{"compound": "Mg2TiPb", "space_group": "P4/mmm", "method": "r2SCAN", "volume [Å³ per atom]": 20}
{"compound": "orthorhombic IrCo₃Si₈", "space_group": "Cmmm, #65", "method": "LDA", "calculated band gap [eV]": 0.0}
{"compound": "trigonal Mg₂CdZnO₄", "space_group": "P3m1, #156", "system": "biaxially strained by +2.4% in the (0001) plane, cell otherwise fixed", "method": "vdW-DF-cx", "remark": "doubtful: the differences between the cells may be largely numerical noise or rounding", "mean electron mass [electron masses]": 0.23}
{"compound": "monoclinic C₈H₈Br₄", "space_group": "P2₁/c, #14", "system": "ε_biax = +0.75% in the (001) plane", "method": "HSE06+D3", "calculated band gap [eV]": 4.6}
{"compound": "tetragonal Zr₅Te₄", "space_group": "I4/m, #87", "system": "ε_biax = -1.5% in the (001) plane", "method": "CHGNet 0.3.0 (machine-learned potential)", "energy relative to the unstrained cell [meV/atom]": 2.332, "mean in-plane stress, positive in tension [GPa]": -0.979}
{"compound": "tetragonal TaW₂Mo₅", "space_group": "P4₂/mmc, #131", "method": "PET-OMat-S (machine-learned potential)", "shear modulus (Hill average) [GPa]": 115.2, "Young's modulus (Hill average) [GPa]": 300.5, "highest zone-centre vibration of the computed cell [cm⁻¹]": 262.2, "energy relative to the I4/mmm order [meV/atom]": -0.875, "Poisson's ratio (Hill average)": 0.304, "longitudinal speed of sound in a polycrystal [km/s]": 5.564}
{"compound": "monoclinic Cd₄Mg₃ZnS₂Te₆", "space_group": "Cm, #8", "system": "sheared by +4.5% between the [010] and [100] axes", "method": "GLLB-SC", "mean electron mass [electron masses]": 0.16}
{"compound": "hexagonal VNi₃", "space_group": "P6₃/mmc, #194", "method": "PET-OMat-S (machine-learned potential)", "bulk modulus [GPa]": 209}
{"compound": "rhombohedral Co₃Pt₂Ni₃", "space_group": "R3̄m, #166", "method": "EAM (force field)", "lowest optical phonon at the zone centre (negative if imaginary) [cm⁻¹]": 79.55}
{"compound": "tetragonal Ba₆SnSiO₂", "space_group": "P4/mmm, #123", "method": "SevenNet-l3i5 (machine-learned potential)", "volume [Å³ per atom]": 33}
{"compound": "tetragonal K₂ScH₅", "space_group": "P4/mmm, #123", "system": "lattice fixed to that of K₂AlH₅", "method": "PBEsol", "shear modulus (Hill average) [GPa]": 15.42, "Young's modulus (Hill average) [GPa]": 40.14, "elastic constant C11 [GPa]": 52.51, "elastic constant C12 [GPa]": 10.67, "elastic constant C13 [GPa]": 21.65}
{"compound": "GeHBr3", "space_group": "P63", "method": "HSE06+D3(BJ)", "calculated band gap [eV]": 4.7}
{"compound": "orthorhombic Na₂SnBr₄", "space_group": "Cmmm, #65", "method": "WC", "volume [Å³ per atom]": 31}
{"compound": "trigonal Cd₆TeS₅", "space_group": "P31m, #157", "method": "PBEsol", "hole mass (harmonic mean over directions) [m_e]": 0.283, "shear modulus (Hill average) [GPa]": 16.43, "Young's modulus (Hill average) [GPa]": 44.99, "elastic constant C11 [GPa]": 79.92, "elastic constant C12 [GPa]": 48.49}
{"compound": "tetragonal BaLaFeHfO₆", "space_group": "I4̄, #82", "method": "PBEsol", "remark": "not the ground state; doubtful", "hole mass (harmonic mean over directions) [m_e]": 0.913}
{"compound": "tetragonal Ta₆Mo", "space_group": "I4/mmm, #139", "system": "ε_biax = -1.5% in the (110) plane", "method": "r2SCAN", "volume [Å³ per atom]": 17}
{"compound": "IrCo5", "space_group": "P-62m", "method": "PBEsol", "volume [Å³ per atom]": 11}
{"compound": "triclinic C₂₀H₂₀S₂", "space_group": "P1̄, #2", "method": "rVV10", "volume [Å³ per atom]": 9, "expt.": "volume = 10.03 Å³/atom (300 K, diffraction)"}
{"compound": "monoclinic Pt₂ZrTeSe₅", "space_group": "Cm, #8", "method": "HSEsol", "calculated smallest direct gap [eV]": 1.176, "hole mass (harmonic mean over directions) [m_e]": 0.521}
{"compound": "tetragonal Cu₇Pb", "space_group": "I4/mmm, #139", "method": "HSE06", "remark": "doubtful: it relaxed to a cell whose proportions differ from the given one's by over 8%; without LO-TO splitting", "top optical phonon [cm⁻¹]": 207}
{"compound": "monoclinic C₂H₆Zn", "space_group": "P2₁/c, #14", "system": "pressure: 8 GPa", "method": "LDA", "volume [Å³ per atom]": 6}
{"compound": "tetragonal Rb₂CaMgBi₂", "space_group": "P4̄m2, #115", "method": "HSE06", "elastic constant C13 [GPa]": 10.79, "elastic constant C33 [GPa]": 28.88, "elastic constant C44 [GPa]": 7.38, "Poisson's ratio (Hill average)": 0.249, "longitudinal speed of sound in a polycrystal [km/s]": 2.643, "transverse speed of sound in a polycrystal [km/s]": 1.528}
{"compound": "monoclinic Zr₂Ir₂Cu", "space_group": "C2/c, #15", "method": "HISS", "remark": "doubtful: it relaxed to a cell whose proportions differ from the given one's by over 8%", "density of states within about 0.2 eV of the Fermi level [states/eV per atom]": 0.562}
{"compound": "Bi3GaS3Te3", "space_group": "Pm", "system": "-1.2% biaxial strain in the (001) plane", "method": "HSE06", "onset of strong absorption (10 per μm) [eV]": 2.029, "reflectance at 589 nm [%]": 44.98, "refractive index at 589 nm": 4.983, "extinction coefficient at 589 nm": 0.655, "refractive index at 193 nm": 0.928, "extinction coefficient at 193 nm": 1.817}
{"compound": "Pd", "space_group": "Fm-3m", "method": "r2SCAN", "density of states within about 0.2 eV of the Fermi level [states/eV per atom]": 2.162, "mean Fermi velocity [10⁵ m/s]": 2.928, "energy relative to the bcc structure [meV/atom]": -43.72}
{"compound": "HfIrIn5", "space_group": "P4/mmm", "method": "r2SCAN", "volume [Å³ per atom]": 22}
{"compound": "monoclinic C₈H₄Sb₂", "space_group": "P2₁/c, #14", "method": "LDA", "remark": "doubtful: it includes the strain energy of another functional's geometry", "energy of formation [eV per atom]": 0.5}
{"compound": "cubic Ba₂MnNbO₆", "space_group": "Fm3̄m, #225", "system": "collinear AFM, moments changing sign from one (111) plane to the next", "method": "r2SCAN+rVV10", "remark": "doubtful: it includes the strain energy of another functional's geometry", "energy relative to the ferromagnetic start [meV per Mn atom]": 180.5}
{"compound": "hexagonal Sc₃YN₂", "space_group": "P6₃/mmc, #194", "system": "ε_biax = -1.2% in the (0001) plane", "method": "PBEsol", "density of states within about 0.4 eV of the Fermi level [states/eV per atom]": 0.684, "energy relative to the unstrained cell [meV/atom]": 4.158, "mean in-plane stress, positive in tension [GPa]": -3.495}
{"compound": "BaFe2Si", "space_group": "P63/mmc", "method": "MACE-MPA-0 (machine-learned potential)", "volume [Å³ per atom]": 21}
{"compound": "monoclinic CrNi₅C₂N₂", "space_group": "Cm, #8", "system": "pressure: 6 GPa", "method": "LDA", "calculated band gap [eV]": 0.0}
{"compound": "cubic Mn₂CoIn", "space_group": "F4̄3m, #216", "method": "LDA", "remark": "doubtful", "net moment [μB per atom]": 0.5, "expt.": "saturation moment per atom = 0.475 μB (polycrystal, 5 K, SQUID)"}